DFT results

formula & symmetry & theory & remark & result & experiment \\
\hline
D022 Ni$_3$V & I4/mmm, No. 139 & revTPSS & - & m$_{spin}$(V) 0.00 μB; m$_{spin}$(Ni) 0.00 μB & - \\
Ru2VSi & Fm-3m & DFT (PBE) & - & m$_{spin}$(V) 0.82 μB & - \\
C40 vanadium disilicide & - & MS2 & - & m$_{spin}$(V) 0.00 μB & - \\
orthorhombic Pb$_2$V$_3$O$_{18}$Se$_5$ & Pnma, No. 62 & DFT (PBE) & - & m$_{spin}$(V) 0.66 μB & - \\
orthorhombic vanadium(III) oxychloride & Pmmn, No. 59 & revPBE & it relaxed far from the starting structure & m$_{spin}$(V) 1.53 μB & ordered moment 1.3 μB (for V, roughly, at 2 K, by neutron diffraction, on a powder) \\
orthorhombic IrV & - & DFT (r2SCAN) & - & m$_{spin}$(V) 0.31 μB & - \\
D022 vanadium trialuminide & I4/mmm, No. 139 & vdW-DF2 & - & m$_{spin}$(V) 0.00 μB & - \\
A15 trivanadium silicide & Pm$\bar{3}$n, No. 223 & optB86b-vdW & - & m$_{spin}$(V) 0.00 μB & - \\
C15 V$_2$Hf & Fd$\bar{3}$m, No. 227 & MS2 & - & m$_{spin}$(V) 0.47 μB & - \\
full-Heusler VRu$_2$Ge & - & PBE0 & - & m$_{spin}$(V) 1.09 μB & - \\
Heusler SnVNi$_2$ & - & r²SCANh & - & m$_{spin}$(V) 1.90 μB & - \\
GaV4S8 & F-43m & r²SCAN+rVV10 & - & m$_{spin}$(V) 1.15 μB & GaV4S8 (rhombohedral lacunar spinel, R3m): ordered moment 0.22 μB (for V, 1.5 K, powder neutron diffraction) \\
body-centered cubic vanadium & - & LAK & - & m$_{spin}$(V) 1.23 μB & - \\
layered VLiO$_2$ & R$\bar{3}$m, No. 166 & r²SCAN0 & - & m$_{spin}$(V) 1.52 μB & - \\
VNaSi$_2$O$_6$ pyroxene & - & revTPSS & - & m$_{spin}$(V) 1.48 μB & - \\
A15 V3Sn & Pm-3n & OFR2 & - & m$_{spin}$(V) 0.00 μB & - \\